Computed values

Task: estimate the DFT-r2SCAN result for monoclinic ZnInGeAs3 (space group Cm) ((001) plane strained biaxially by -1.5%).
Answer: maximum distance from In to its first-shell neighbors 2.656 angstrom and relative change in the (001) interplanar spacing 1.184 %

Q: What does DFT-HSE06 give for TaTi5Pt2 (space group P-4m2) (remark: without LO-TO splitting)?
A: The ω_max(Γ) is 330 1/cm.

Q: What does DFT-r2SCAN give for orthorhombic Au4InSb3 (space group Cmmm)?
A: The formation enthalpy is -0.08 eV per atom.

Q: What does rVV10 give for trigonal NbVS2Se2 (space group P-3m1) (remark: without LO-TO splitting)?
A: The ω_max(Γ) is 383 1/cm.

Task: estimate the r2SCAN+D3(BJ) result for monoclinic C4H7N3S2 (space group P21/c) (remark: doubtful: the cells may differ in a second way, such as a distortion that only some of them made, so their differences needn't come from the stated change).
Answer: theoretical minimum vertical band gap 1.643 eV

Q: What does PBEsol+SOC give for Pb3Mg2S5 (space group I4/mmm) (remark: doubtful: it includes the strain energy of another functional's geometry)?
A: The formation enthalpy is -0.78 eV per atom.

Q: What does DFT-r2SCAN give for IrCu5 (space group Cmmm) (remark: doubtful: it includes the strain energy of another functional's geometry)?
A: The formation enthalpy is 0.08 eV per atom.

Q: What does PET-MAD-S 1.6 (machine-learned potential) give for tetragonal Pb2TeSe (space group P4/mmm)?
A: The atomic volume is 29.3 A^3/atom.

Task: estimate the DFT-PBEsol result for hexagonal BaCuSi (space group P63/mmc).
Answer: formation enthalpy -0.28 eV per atom

Q: What does HSE06+D3 give for monoclinic ZrS3 (space group P21/m) (-2.25% strain along [001], no Poisson relaxation)?
A: The theoretical minimum vertical band gap is 2.062 eV, the hole eff. mass (directional harmonic avg.) is 0.774 mₑ, the strain-induced change in total energy is 1.409 meV atom⁻¹ and the uniaxial stress (+ tensile, − compressive) is -0.877 GPa.
When unstrained ZrS3 (P21/m) is measured, the hole mass is 0.87 m_e (along b, nano-ARPES). When unstrained ZrS3 (ZrSe3 type, P21/m) is measured, the smallest direct gap is 2.57 eV (single crystal, E perpendicular to b, optical absorption).

Task: estimate the DFT (LDA) result for orthorhombic TaMoW6 (space group Cmmm).
Answer: theoretical band gap Eg 0.00 eV

Q: What does DFT-PBEsol give for Fe2Mn (space group P-3m1)?
A: The electronic DOS in a window of about ±0.2 eV centered on the Fermi energy is 1.302 states/eV per atom, the Fermi velocity averaged over the Fermi surface is 2.721 10⁵ m/s, the spin polarization near EF is 44.94 %, the maximum local spin moment is 1.965 μB, the magnetocrystalline anisotropy K per atom (K > 0 for an easy axis) is 0.032 meV atom⁻¹ and the magnetocrystalline anisotropy energy density (positive for an easy axis) is 0.487 MJ/m³.

Q: What does DFT-r2SCAN give for tetragonal NaLiTlPO4 (space group I-4)?
A: The atomic volume is 13.2 A^3/atom.

Q: What does r2SCAN+SOC give for rhombohedral Ga2Al5P4Bi3 (space group R3m)?
A: The atomic volume is 25.0 A^3/atom.

Q: What does DFT-PBEsol give for Pd4Ni3Ga (space group I4/mmm)?
A: The crystallographic density Dx is 10.78 g/cm³, the ⟨dNN⟩ is 2.594 angstrom, the unit cell dimension a is 3.841 angstrom, the length of lattice vector c is 14.02 angstrom and the average nearest-neighbor distance at the 12-coordinate Pd site is 2.639 angstrom.

Q: What does DFT-r2SCAN give for orthorhombic In4AlAs4Sb (space group Imm2) (remark: without LO-TO splitting)?
A: The ω_max(Γ) is 336 1/cm.